Calculations on the (310) surface of Er2O2Te (C2/c) with r2SCAN yield a surface energy σ of 0.8 J/m2.
Calculations on Al$_{4}$Mo$_{2}$Zr (I4/mmm) with r2SCAN yield an E$_{f}$ of -0.4 eV/atom.
Calculations on monoclinic AlNbO4 (C2/m) with Slack's formula on r2SCAN's elastic constants yield a phonon thermal conductivity at T = 300 K (Slack model) of 10.1 W/(m·K). In the lab, it shows a thermal conductivity of 2 W/(m K) (polycrystal, 90.6% dense, 298 K, laser flash with DSC heat capacity).
Calculations on columbite Nb$_{2}$FeO$_{6}$ with PBEsol+DMFT at 600 K with no U on the anions yield an optical absorption edge of the insulator at α = 5 μm⁻¹ from dynamical mean-field theory of 2.8 eV, an optical absorption coefficient α at λ = 633 nm (DMFT) of 3.2 per μm, a DMFT reflectance at 633 nm of 21 %, a paramagnetic-phase gap from DMFT optics of 1.5 eV and a solar-weighted absorptance of the 200-nm-thick insulator film from dynamical mean-field theory of 28 %. In experiments on Nb2FeO6 (Pbcn), the optical gap is 2.08 eV (columbite, Fe2+ to Nb5+ charge-transfer transition).
Calculations on TiCuO$_{3}$ (P$\bar{1}$) with r2SCAN+U yield a theoretical band gap of 1.9 eV.
Calculations on chalcopyrite ZnSiSb$_{2}$ with r2SCAN yield a theoretical minimum direct band gap of 0.95 eV and a theoretical electronic band gap E$_{g}$ with SOC included of 0.64 eV.
Calculations on SrTeO$_{4}$ (Pbcn) with G0W0 with the Bethe-Salpeter equation (from r2SCAN) yield a theoretical optical energy gap from BSE on top of G0W0 of 4.52 eV, a G0W0-BSE energy of the first direct exciton of 4.53 eV and a theoretical exciton binding energy E$_{b}$ accounted for in the optical band gap of 0.93 eV.
Calculations on Au$_{4}$V (I4/m) with r2SCAN yield a magnetization M of 0.0 μ_B/atom. When it is measured, the saturation moment per atom is 0.184 μB (Ni4Mo type).
Calculations on the (111) surface of Cd2Sb2AsI (C2/c) with r2SCAN+rVV10 (remark: may be polar) yield a surface energy σ of 0.5 J/m2.
Calculations on TaHo$_{6}$O$_{12}$ (R$\bar{3}$) (gap: own, wavelength: 193, period: 100, width: 30, height: 150) with r2SCAN with the gap of VASP's r2SCAN, with independent particles yield an index of refraction of the film at 193 nm of 2.34 and a 193 nm k value of the film of 0.59.
Calculations on Zr$_{6}$C$_{3}$O$_{2}$ (C2/m) with r2SCAN yield a shear modulus of elasticity of 117 GPa and a Young's modulus of elasticity of 292 GPa.
With r2SCAN+rVV10, we obtain for a (0 1 0)-oriented HfRb$_{2}$S$_{4}$ surface (Pbca) a surface energy σ of 0.3 J/m2.